Computed values

Compound; Space group; Case; Method; Remark; Result; observed
Cs₃YBr₆; Fm-3m; pressurized to 6 GPa; PBE0; -; computed lowest direct bandgap 6.272 eV; -
Fe₃Co; Cmmm; uniaxial strain ∥ [100]: +1.6%, transverse dimensions constant; PBEsol; -; "electronic density of states near the Fermi level (within about 0.2 eV) 0.845 states/eV per atom; mean carrier speed at the Fermi energy 3.256 10⁵ m/s; spin polarisation near the Fermi level -10.04 %; maximum spin magnetic moment on a single atom 2.448 μB; strain energy 1.939 meV atom⁻¹; σ_uniaxial (tensile > 0) 4.039 GPa"; -
Ni₃Sn₂Sb₂; C2/m; -2% (100) biaxial strain; PBEsol; -; "unit cell dimension a 12.28 Å; cell parameter along the b axis 3.938 Å; lattice parameter c 5.203 Å; mass per unit volume 8.930 g/cm3; ⟨dNN⟩ 2.550 Å; shortest Sb–neighbor distance in the first coordination shell 2.572 Å"; -
KNa4LiSb2; R-3m; -; PBEsol; -; "mass per unit volume 2.685 g/cm3; ⟨dNN⟩ 3.017 Å; unit cell dimension a 5.350 Å; lattice parameter c 28.55 Å; average distance from the Li site to its 2 nearest neighbors 2.622 Å"; -
sodium iron double molybdate; C2/c; -; PBE+U; -; "unit cell dimension a 9.971 Å; cell parameter along the b axis 5.377 Å; lattice parameter c 14.00 Å; lattice angle β of the conventional cell 90.40 °"; a = 9.87, b = 5.31, c = 13.57 Å (on the paper's own axes)
rhombohedral lanthanum aluminium oxide; -; +1% uniaxial strain parallel to [0001]; vdW-DF; -; atomic volume 11.6 Å³/atom; unstrained LaAlO3 (R-3c): volume = 10.85 Å³/atom (diffraction)
Cd₄NiSe₅; R3m; pressurized to 2 GPa; PBEsol; -; "electronic density of states near the Fermi level (within about 0.2 eV) 0.260 states/eV per atom; spin polarisation near the Fermi level 0.29 %; maximum spin magnetic moment on a single atom 0.580 μB"; -
Cd₂Zn₂Se₃Te; Pmm2; +3.6% shear deformation between [001] and [010]; Stillinger-Weber (force field); without LO-TO splitting; highest Γ-point phonon frequency 308 cm-1; -